Simulation summary

We ran revTPSS on delafossite LaCuO<sub>2</sub> (R-3m, #166) and found that its formation enthalpy is -2.22 eV atom⁻¹.
When monoclinic Pb<sub>4</sub>FeSb<sub>6</sub>S<sub>14</sub> (P2<sub>1</sub>/c, #14) is calculated with revPBE+D3 (remark: D3 may have made this false), the formation enthalpy is -0.45 eV atom⁻¹.
In the lab, TiS3 (P21/m) shows a band gap of 0.9 eV (77 K, photocurrent spectroscopy). When monoclinic titanium trisulfide (TiS<sub>3</sub>) (P2<sub>1</sub>/m, #11) (using the r2SCAN-rVV10 relaxed structure) is calculated with r2SCAN0, the theoretical lowest direct bandgap is 2.00 eV.
Measurements on V3Si (Pm-3n) find a = 4.72 Å (powder). We ran DFT (PBE) on A15 V3Si (Pm-3n) and found that its a is 4.701 Å.
When cubic Ni<sub>2</sub>TaAl (Fm-3m, #225) is calculated with optB86b-vdW, the formation enthalpy is -0.47 eV atom⁻¹.
As measured, Yb (fcc, Fm-3m) has a longitudinal speed of sound of 1.82 km/s. As measured, Yb (phase not stated) has a Debye temperature of 120 K (low-temperature limit, approximate). We ran r2SCAN+D3 on cubic ytterbium (Yb) (Fm-3m, #225) and found that its longitudinal sound speed c<sub>l</sub> is 2.10 km/s, its shear wave velocity is 1.16 km/s and its Θ<sub>D</sub> is 103 K.
When K3Nb2AsSe11 (Cc) is calculated with vdW-DF2, the a is 15.545 Å, the unit-cell edge length b is 13.424 Å, the unit cell dimension c is 10.328 Å and the angle β between lattice vectors a and c is 100.94 °.
As measured, TbMnO3 (Pnma) has an ordered moment of 3.95 μB (for Mn, the largest moment in an elliptical cycloid, at 12 K, by neutron diffraction, on a powder). When o-terbium manganite is calculated with revPBE (remark: 4f moments left out), the μ<sub>spin</sub>(Mn) is 3.07 μB.
We ran G₀W₀@r2SCAN on orthorhombic K<sub>2</sub>AgVS<sub>4</sub> (Fddd, #70) (using the r2SCAN-rVV10 relaxed structure) and found that its theoretical bandgap is 2.68 eV.
Experimentally, Fe2O3 (R-3c) has a = 5.035, c = 13.824 Å (hematite, powder XRD Rietveld). We ran r2SCAN+D3 on alpha-Fe2O3 (R-3c) and found that its a is 4.999 Å and its unit cell dimension c is 13.725 Å.
In experiments on SrBi2Nb2O9 (Cmc21), a = 25, b = 5.506, c = 5.506 Å (diffraction, on the paper's own axes). When orthorhombic strontium bismuth niobate (SrBi<sub>2</sub>Nb<sub>2</sub>O<sub>9</sub>) (Cmc2<sub>1</sub>, #36) is calculated with HSEsol, the a is 24.762 Å, the unit-cell edge length b is 5.509 Å and the unit cell dimension c is 5.526 Å.
In experiments on CaMgSi2O6 (C2/c), a = 9.747, b = 8.932, c = 5.249 Å (powder XRD, on the paper's own axes). When calcium magnesium metasilicate diopside is calculated with r2SCAN+rVV10, the a is 9.723 Å, the unit-cell edge length b is 8.865 Å, the unit cell dimension c is 5.239 Å and the angle β between lattice vectors a and c is 105.76 °.
We ran optB86b-vdW on orthorhombic La<sub>3</sub>Ni (Pnma, #62) and found that its magnetization M is 0.00 Bohr magnetons per atom.
We ran r2SCAN meta-GGA on orthorhombic KGaSnSe<sub>4</sub> (I222, #23) and found that its V/N is 31.9 Å3/atom.
When CuCl (F-43m) is measured, the static permittivity is 7.5 (cubic, point group -43m, 298 K). We ran r2SCAN+rVV10 on zinc-blende CuCl (F-43m) and found that its static dielectric constant κ is 6.6.
We ran BEEF-vdW on hexagonal rhenium tetraboride (ReB<sub>4</sub>) (P6<sub>3</sub>/mmc, #194) and found that its formation enthalpy is -0.18 eV atom⁻¹.
Experiment gives ZrPd3 (P63/mmc) a = 5.623, c = 9.254 Å (TiNi3 type). We ran HSE06 hybrid DFT on Ni3Ti-type ZrPd<sub>3</sub> and found that its a is 5.632 Å and its unit cell dimension c is 9.270 Å.
In experiments on AuGa2 (Fm-3m), the volume is 18.57 Å³/atom (diffraction). We ran BEEF-vdW on fluorite-type AuGa<sub>2</sub> and found that its V/N is 21.1 Å3/atom.
Experiment gives PbCuAsS3 (Pmn21) a volume of 22.44 Å³/atom (diffraction). We ran vdW-DF-cx on seligmannite (PbCuAsS<sub>3</sub>) and found that its V/N is 21.9 Å3/atom.
Experiment gives Pt (Fm-3m) a C44 of 76.5 GPa (fcc). We ran LAK on platinum (Pt) and found that its C33 is 285 GPa, its C44 is 82.8 GPa and its C66 is 82.8 GPa.
We ran r2SCAN, corrected for spin-orbit coupling on monoclinic Ba<sub>3</sub>Ta<sub>2</sub>Se<sub>9</sub> (P2<sub>1</sub>/c, #14) and found that its formation enthalpy is -1.51 eV atom⁻¹.
We ran optB86b-vdW on vacancy-ordered double perovskite Rb2TeBr6 (Fm-3m) and found that its V/N is 34.3 Å3/atom.
When chalcopyrite silver gallium sulfide is calculated with revPBE, the ω<sub>max</sub>(Γ) with LO-TO splitting is 357 cm⁻¹.
Measurements on Ga2Se3 (Cc) find a = 6.661, b = 11.652, c = 6.649 Å (X-ray powder diffraction, on the paper's own axes). When β-gallium(III) selenide (Cc, #9) is calculated with B3LYP, the a is 6.889 Å, the unit-cell edge length b is 12.171 Å, the unit cell dimension c is 6.829 Å and the angle β between lattice vectors a and c is 108.43 °.